{"compound": "V2CN", "space_group": "P-6m2, hexagonal", "method": "optB88-vdW", "density of states within about 0.2 eV of the Fermi energy [states/eV per atom]": 0.586, "average vF [10⁵ m/s]": 3.934}
{"compound": "Na2LiFe3O6", "space_group": "C2/m, monoclinic", "method": "LAK", "magnetic moment per atom [μ_B/atom]": 1.2}
{"compound": "Sn3Ge3S3Te2Se", "space_group": "Cm, monoclinic", "method": "DFT (PBEsol)", "mean atomic volume [Å³/atom]": 24}
{"compound": "HfTi2WN4", "space_group": "Pmm2, orthorhombic", "method": "MS-B86bl", "remark": "doubtful: it includes the strain energy of another functional's geometry", "formation energy from the elements [eV per atom]": -1.2}
{"compound": "ordered Sc2Se1.5S0.5Te", "space_group": "C2, monoclinic", "method": "HSE03+SOC", "theoretical minimum vertical band gap [eV]": 1.631}
{"compound": "MgMnNi4Au2N2", "space_group": "I4/mmm, tetragonal", "system": "-1% (100) biaxial strain", "method": "MACE-MPA-0 (machine-learned potential)", "remark": "not the ground state", "mean atomic volume [Å³/atom]": 12}
{"compound": "Mg2LaZn4", "space_group": "I4/mmm, tetragonal", "method": "vdW-DF3-opt2", "mean atomic volume [Å³/atom]": 19}
{"compound": "MgPb2ZnSe4", "space_group": "P-42m", "system": "on the lattice of MgCd2ZnSe4", "method": "PET-OMat-S (machine-learned potential)", "lowest Γ-point phonon frequency excluding acoustic modes (imaginary reported as negative) [cm-1]": -37.12}
{"compound": "boron nitride", "space_group": "Fmm2, orthorhombic", "system": "applied [001]–[010] shear of +5.4%", "measured": "unstrained BN (hexagonal, P63/mmc): highest zone-centre phonon = 1370 cm⁻¹ (Lorentz oscillator parameters from literature infrared data)", "method": "GFN1-xTB (tight binding)", "remark": "without LO-TO splitting", "highest phonon wavenumber at q = 0 (without LO–TO splitting) [cm-1]": 1254}
{"compound": "Li2PtIn", "space_group": "F-43m, cubic", "method": "DFT (PBEsol)", "mean atomic volume [Å³/atom]": 16}
{"compound": "ordered YInSe2.5S0.5", "space_group": "Cm, monoclinic", "system": "ε = -4.5% along [001], all other strain components zero", "method": "rVV10", "strain energy Es [meV atom⁻¹]": 14.05, "tension-positive uniaxial stress [GPa]": -3.541}
{"compound": "GaAl3N3As", "space_group": "P3m1, trigonal", "system": "same cell size and shape as GaAl3N3Sb", "method": "HISS+SOC", "theoretical energy band gap [eV]": 0.0}
{"compound": "BaCuPF", "space_group": "P4/nmm, tetragonal", "method": "DFT (PBEsol)", "elastic stiffness constant C33 [GPa]": 97.09, "elastic stiffness constant C44 [GPa]": 44.84, "Poisson's ratio (Voigt–Reuss–Hill average)": 0.281, "polycrystalline longitudinal elastic wave velocity vl [km/s]": 4.613, "vt (polycrystal) [km/s]": 2.546, "Debye temperature from elastic constants [K]": 318.4}
{"compound": "PbRuTeO6", "space_group": "P312", "method": "DFT (r2SCAN)", "hole eff. mass (directional harmonic avg.) [m₀]": 1.355, "maximum site-projected spin moment [Bohr magnetons]": 1.272}
{"compound": "Ga3AlBAs5", "space_group": "Imm2, orthorhombic", "method": "DFT (r2SCAN)", "mean atomic volume [Å³/atom]": 21}
{"compound": "FrCs4HBr4", "space_group": "I4/m", "system": "-1.5% uniaxial strain along [100]", "method": "PET-MAD-S 1.6 (machine-learned potential)", "lowest Γ-point phonon frequency excluding acoustic modes (imaginary reported as negative) [cm-1]": -37.85}